* CoPt3Cu8Al2 (space group Pm): MACE-MPA-0 (machine-learned potential) bulk modulus 151 GPa
* Sn₃Ba (space group I4/mmm, No. 139): GGA-PBEsol bulk modulus 41 GPa
* AlNi₅Pt₆ (space group C2/m, No. 12): PET-OMat-S (machine-learned potential) bulk modulus 210 GPa
* Pt₃Rh (space group Fmmm, No. 69): r²SCAN bulk modulus 275 GPa
* FeN₂ (space group Pnnm, No. 58): r²SCAN (remark: doubtful: it relaxed to a cell whose proportions differ from the given one's by over 8%) bulk modulus 222 GPa [measured: bulk modulus 344 GPa (powder X-ray diffraction in a diamond anvil cell)]
* Co₃Sc₂Ge (space group P6₃/mmc, No. 194): SevenNet-0 (machine-learned potential) bulk modulus 126 GPa
* InK₃Br₄ (space group I4/mmm, No. 139): LDA bulk modulus 24 GPa
* AlZr₂HfN (space group Cmcm, No. 63): PET-OMAD-S (machine-learned potential) bulk modulus 128 GPa
* Hf₃Ca₂O₈ (space group C2/m, No. 12): MACE-MPA-0 (machine-learned potential) bulk modulus 118 GPa
* Y6Cu2Zn3Ag (space group I4mm): r²SCAN bulk modulus 69 GPa
* NpYSb₂ (space group P4/mmm, No. 123): PET-OMat-S (machine-learned potential) bulk modulus 56 GPa
* AlPtMo₅Ti (space group Pmm2, No. 25): EAM (force field) bulk modulus 208 GPa
* PdBa₂Te (space group Imma, No. 74): PET-OMAD-S+D3(BJ) (machine-learned potential) bulk modulus 37 GPa
* LiGe₂As₃ (space group Imm2, No. 44): PET-MAD-S 1.6 (machine-learned potential) bulk modulus 48 GPa
* Sn₂Al₃RhSc₃ (space group P-62m, No. 189): GGA-PBEsol bulk modulus 95 GPa
* CdC2N2S2 (space group C2/c): GGA-PBEsol bulk modulus 12 GPa
* MgBaGe (space group P2₁3, No. 198): GGA-PBEsol bulk modulus 30 GPa
* ZnIr₅Ta₄ (space group P4/mmm, No. 123): GGA-PBEsol bulk modulus 280 GPa
* YIrPtSi2 (space group P4/nmm): GGA-PBEsol bulk modulus 186 GPa
* ordered CdSe₀.₅S₀.₅ (space group Cmmm, No. 65): Stillinger-Weber (force field) bulk modulus 57 GPa
* Sc3Ru2Ga (space group P4/mmm): GGA-PBEsol bulk modulus 125 GPa
* SnZn₃Ca₄ (space group R-3m, No. 166): PET-MAD-S 1.6 (machine-learned potential) bulk modulus 35 GPa
* SrAgSbSe3 (space group P21/m): r²SCAN bulk modulus 39 GPa
* Pd₄Cr (space group I4/m, No. 87): GGA-PBEsol (remark: not the ground state) bulk modulus 186 GPa
* InAl₃Ga₄Mn₄ (space group Imm2, No. 44): GGA-PBEsol bulk modulus 108 GPa
* Cu₄Ag₅ (space group P31m, No. 157): PET-OMat-S (machine-learned potential) bulk modulus 104 GPa
* PtRhGe (space group F-43m, No. 216): PET-OMat-S (machine-learned potential) bulk modulus 176 GPa
* GaBa₂AsP (space group Pmmn, No. 59): SevenNet-0 (machine-learned potential) bulk modulus 29 GPa
* Cd2HgZn3S6 (space group Pm): MACE-MPA-0 (machine-learned potential) bulk modulus 57 GPa
* AlZn₃Sc₄ (space group R-3m, No. 166): GGA-PBEsol bulk modulus 83 GPa
* Pd9ZnBi2 (space group P4/mmm): GGA-PBEsol bulk modulus 164 GPa
* SrCa2P2 (space group P-3m1): PET-MAD-S 1.6 (machine-learned potential) bulk modulus 42 GPa